Crystal	Space group	Case	Functional	Remark	Volume per atom [Å3/atom]	expt.
wolframite indium orthoniobate	-	-	PET-OMat-S (machine-learned potential)	-	12.6	volume 11.96 Å³/atom (diffraction)
Ag₂UF₆	P6̄2m	-	HSE06	-	14.3	-
Rh₂Ir₄In₇Sn	Pm	-	PET-OMat-S (machine-learned potential)	-	21.1	-
GeSi₃C₃	R3m	-	PBEsol	-	12.0	-
K₂LiAg₃V₂O₈	P4̄	biaxial ε∥ = +2%, (001) plane	r2SCAN	-	14.7	-
Ga₄Al₃Sb₃As₄	Imm2	-	PBEsol	-	25.3	-
FeCo₂Ni	I4̄m2	biaxial ε∥ = -1.6%, (001) plane	SevenNet-0 (machine-learned potential)	-	11.0	-
SrRu₂O₆	P3̄1m	biaxial ε∥ = +1.5%, (112̄0) plane	N12	-	13.7	-
MnCo₄Ni	P2/m	-	SevenNet-0 (machine-learned potential)	-	11.0	-
Mn₄Ni₅	I4/mmm	biaxial ε∥ = +3%, (001) plane	MEAM (force field)	not the ground state	11.9	-
CdSn₂ZnO₄	Cmmm	-	LDA	-	13.7	-
Mn₂Fe₃Al₄	P3̄m1	P = 4 GPa	LDA	-	11.1	-
WRu	Pm-3m	-	mBEEF	-	14.7	-
GaBP₂	R3m	-	PET-OMat-S (machine-learned potential)	-	16.0	-
MgCuSTe	P4/mmm	P = 4.5 GPa	HSE06	-	18.7	-
gamma-CsPbI3	Pnma	-	HSE06	-	47.5	volume 44.51 Å³/atom (295 K, diffraction)